Simulation summary

Hf2ZrNi [P4/mmm], Ta substituting for Hf, 1 in 16 by r2SCAN → lattice parameter a 3.178 angstrom, c-axis length 7.503 angstrom, volumetric strain based on volume per atom -0.572 %
Ba3SiO5 [I4/mcm], Ni substituting for Si, 1 in 4 by HSE06 → theoretical max. energy gap near E_F 2.454 eV, theoretical highest occupied to lowest unoccupied eigenvalue gap 1.135 eV, total magnetization of the cell 4 μ_B, maximum local spin moment 2.120 μ_B
Hf₂TaAu [P4/mmm, #123], neutral vacant Ta site, simulation box of 32 atoms by r2SCAN → near-Fermi-level density of states (DOS, window half-width ≈ 0.4 eV) 0.831 states/eV per atom
YPd₃Se₄ [Pm-3n, #223], neutral O interstitial defect, simulation box of 32 atoms by HSE06 (remark: doubtful: the moment doesn't fit the electron count, so bands are partly filled on this k-mesh) → theoretical highest occupied to lowest unoccupied eigenvalue gap 0.000 eV, total magnetization of the cell 1.25 μ_B, maximum local spin moment 0.766 μ_B
AgCu₆ [R-3, #148], (11-20) face, 10.2 Å thick film by TM (remark: doubtful: it includes the strain energy of another functional's geometry) → surface formation energy 1.99 J m-2
ordered Hf₀.₅Ti₀.₅Nb₃ [Cmmm, #65], W atom occupying a Nb lattice site (next to 2 Hf, 10 Nb and 2 Ti), substitution level 1/24 by PBEsol → energy of substitution 0.02 eV
InGaZnO₄ [Cm, #8] by HSE06 → theoretical energy gap 2.96 eV; vs observed: InGaZnO4 (R-3m): band gap = 3.27 eV (powder, optical gap)
Cu₃Sn, (001) film, with a thickness of about 10 Å by PBEsol → lattice parameter a 4.256 angstrom, b 5.437 angstrom, nearest-neighbor distance averaged over all atoms 2.562 angstrom, thickness between the outermost atoms 8.104 angstrom
VSn [I4/mmm, #139], (110) face, 9.0 Å thick film by BEEF-vdW → near-Fermi-level density of states (DOS, window half-width ≈ 0.2 eV) 1.032 states/eV per atom
CaLa₂Zn [Immm, #71], (001) face, 18.4 Å thick film by r2SCAN+SOC → work function Φ 2.54 eV
Sc₃AsSeS [Imm2, #44] by HSE03 → atomic volume 19.4 A^3/atom
AlB2N3 [Pm], neutral Al vacancy (site 1 of 2), 48-atom cell by HSE06 → theoretical highest occupied to lowest unoccupied eigenvalue gap 1.916 eV, total magnetization of the cell 3 μ_B, maximum local spin moment 0.593 μ_B
Ca₄Bi₂O [I4/mmm, #139], As atom occupying a Bi lattice site, substitution level 1/10 by r2SCAN → lattice parameter a 4.708 angstrom, c-axis length 16.51 angstrom, average nearest-neighbor distance at the 9-coordinate dopant site 3.198 angstrom, volumetric strain based on volume per atom -1.150 %
Hf₄C₃ [R-3m, #166], (11-20) face, 4.9 Å thick film by r2SCAN → near-Fermi-level density of states (DOS, window half-width ≈ 0.2 eV) 0.562 states/eV per atom
PdNi₃GeSi₃ [R3, #146], neutral vacant Si site, simulation box of 32 atoms by HSE06 (remark: doubtful: the average over energy may be far from the value at the Fermi level itself, and can even change the other way) → near-Fermi-level density of states (DOS, window half-width ≈ 0.4 eV) 0.263 states/eV per atom
HfO₂ [Pbcn, #60], (010) face, 11.4 Å thick film by r2SCAN+D3(BJ) → surface formation energy 1.69 J m-2